Calculated properties

With GGA-PBE, we obtain for Hg₄S₂SeTe in #160 an atomic volume of 30.3 Å³/atom. With GGA-PBE, we obtain for NiAs-type TiAs in P63/mmc an atomic volume of 17.8 Å³/atom. With GGA-PBE, we obtain for Li₂IrFeO₄ in #166 (1.5 GPa) (remark: doubtful: the run may have ended in a false, metastable or unconverged electronic or spin state) an atomic volume of 9.3 Å³/atom. Calculations on Pb2SSe in P4/mmm with PBEsol+SOC yield an atomic volume of 26.9 Å³/atom. Calculations on Hf2CN in P4/mmm with SevenNet-0 (machine-learned potential) yield an atomic volume of 12.1 Å³/atom. With GGA-PBEsol, we obtain for Hf2Ti2NbN5 in Cm an atomic volume of 10.4 Å³/atom. Calculations on NbH in I4/mmm (+1.5% biaxial strain in the (001) plane) with GGA-PBEsol yield an atomic volume of 10.0 Å³/atom. With EAM (force field), we obtain for AgAl₃ in #139 an atomic volume of 16.7 Å³/atom. Calculations on W₄Ni₂C in #227 with GGA-PBE yield an atomic volume of 12.9 Å³/atom. Calculations on WMoN₂ in #9 ((001) in-plane biaxial strain of -2%) with r²SCAN yield an atomic volume of 9.9 Å³/atom. With GGA-PBE, we obtain for GaAlP₂ in #115 (1.5 GPa) an atomic volume of 20.5 Å³/atom. With MS2, we obtain for CsCuI₃ in #194 an atomic volume of 37.1 Å³/atom. Measurements on unstrained Ni3Fe (Pm-3m) find a volume of 11.14 Å³/atom (diffraction). Calculations on awaruite (Ni₃Fe) ((110) in-plane biaxial strain of +1.6%) with EAM (force field) yield an atomic volume of 10.6 Å³/atom. With MS2, we obtain for B2 WMo in Pm-3m an atomic volume of 15.5 Å³/atom. With GGA-PBE, we obtain for LaPbAlNbO₆ in #131 an atomic volume of 12.4 Å³/atom. With r²SCAN, we obtain for CSi₇ in #121 an atomic volume of 17.1 Å³/atom. Calculations on CuGaSiO₄ in #9 with r²SCAN yield an atomic volume of 11.3 Å³/atom. With GGA-PBEsol, we obtain for Gd₂SiMoO₈ in #82 an atomic volume of 11.8 Å³/atom. Measurements on NaAlSi2O6 (C2/c) find a volume of 10.03 Å³/atom (184 K, diffraction). With r²SCAN, we obtain for NaAlSi₂O₆ jadeite an atomic volume of 10.1 Å³/atom. Calculations on InBN₂ in #8 with rVV10 yield an atomic volume of 11.5 Å³/atom. When unstrained H2NiSO5 (C2/c) is measured, the volume is 9.49 Å³/atom (113 K, diffraction). Calculations on dwornikite (H₂NiSO₅) (uniaxially strained by -1% along [001]) with SevenNet-0 (machine-learned potential) yield an atomic volume of 9.8 Å³/atom. In experiments on Cr (Im-3m), the volume is 11.99 Å³/atom (diffraction). With CHGNet 0.3.0 (machine-learned potential), we obtain for α-Cr an atomic volume of 11.7 Å³/atom. Calculations on ZrTiSi₂ in #59 with optB88-vdW yield an atomic volume of 16.9 Å³/atom. With LDA, we obtain for Ba2IrO4 in I4/mmm (+3% uniaxial strain along [100]) an atomic volume of 14.7 Å³/atom.